DFT results

Within r²SCAN, Pd4P [No. 65] is found to have a bulk modulus of 176 GPa. In the lab, Pd4P (amorphous) shows a bulk modulus of 160 GPa.

Within r²SCAN+U, RaLaFe2O5 [No. 51] is found to have a bulk modulus of 130 GPa.

PbY2TiTa2O12 [No. 2] was studied in r²SCAN, where its bulk modulus equals 152 GPa.

ZrBeSi [P63/mmc] was studied in r²SCAN, where its bulk modulus equals 145 GPa.

Within r²SCAN, Fe6Be2H [No. 225] is found to have a bulk modulus of 182 GPa.

ordered Ge0.25Si0.75O2 [No. 5] was studied in r²SCAN, where its bulk modulus equals 16 GPa.

PZT 25/75 [No. 107] was studied in r²SCAN, where its bulk modulus equals 81 GPa.

Within r²SCAN, HoZrPt [No. 189] is found to have a bulk modulus of 112 GPa.

Within PBEsol, Hf2OsZn [Fm-3m] is found to have a bulk modulus of 178 GPa.

weberite calcium pyroantimonate was studied in r²SCAN, where its bulk modulus equals 156 GPa. In experiments on it, the bulk modulus is 154.6 GPa (295 K, high-pressure X-ray diffraction to 9.23 GPa).

Within r²SCAN, CsScHf3Zr8N16 [No. 160] is found to have a bulk modulus of 71 GPa.

LuTc2GeC [Cmcm] was studied in r²SCAN, where its bulk modulus equals 179 GPa.

Within r²SCAN, Gd4Cu2O [No. 139] is found to have a bulk modulus of 73 GPa.

Within r²SCAN, Ta6C2N [No. 60] is found to have a bulk modulus of 288 GPa.

Within r²SCAN, TmNi2RuBe2 [No. 65] is found to have a bulk modulus of 160 GPa.

Within r²SCAN, Zn2MnO3 [No. 26] is found to have a bulk modulus of 138 GPa.

YNi2Si2 [No. 57] was studied in r²SCAN, where its bulk modulus equals 145 GPa.

Within r²SCAN, Mo5B6 [No. 65] is found to have a bulk modulus of 324 GPa.

Within r²SCAN, InZr2SnTe2 [No. 115] is found to have a bulk modulus of 88 GPa.

ScTi3V4Mo4B8C4 [No. 38] was studied in PBEsol, where its bulk modulus equals 279 GPa.

Ca2PbTiO6 [No. 146] was studied in r²SCAN, where its bulk modulus equals 131 GPa.

Within r²SCAN, CsZr2N3 [P-3m1] is found to have a bulk modulus of 134 GPa.

Within r²SCAN, HfRu2PtIn2 [No. 123] is found to have a bulk modulus of 187 GPa.

LuBN2 [No. 167] was studied in r²SCAN, where its bulk modulus equals 182 GPa.